Calculated properties

| Compound | Space group | Functional | Energy of formation [eV/atom] | expt. |
|---|---|---|---|---|
| Au3InSb2 | P63/mmc | r2SCAN+rVV10 | -0.08 | - |
| Pd5SiBi | #123 | r²SCAN | -0.46 | - |
| cadmium indium telluride | #121 | r2SCAN+rVV10 | -0.47 | - |
| PdTe | P63/mmc | GGA-PBEsol | -0.31 | PdTe (kotulskite, P63/mmc): formation enthalpy -37.7 kJ/mol (298.15 K) |
| antimony telluride iodide | #62 | rev-vdW-DF2 | -0.23 | SbTeI (C2/m): formation enthalpy -55.9 kJ/mol, or -0.193 eV per atom (at 298 K, by electromotive force measurements) |
| Be2LuSi2 | #139 | r²SCAN | -0.27 | - |
| NaKS | #129 | r²SCAN | -1.29 | - |
| PbAgSeI | #156 | r²SCAN | -0.46 | - |
| SrLi4N2 | #47 | r²SCAN | -0.52 | - |
| Ge2ON2 | Cmc21 | r²SCAN | -0.66 | - |
| AlAg2BS4 | #17 | r²SCAN | -0.60 | - |
| SnOBr2 | #71 | r2SCAN+rVV10 | -0.96 | - |
| IGZO | #10 | HSE | -1.74 | - |
| AgScLi2B4 | #187 | r2SCAN+rVV10 | -0.41 | - |
| RuBr2F | #71 | optB86b-vdW | -0.69 | - |
| Pd2CaSrH2 | #99 | r²SCAN | -0.59 | - |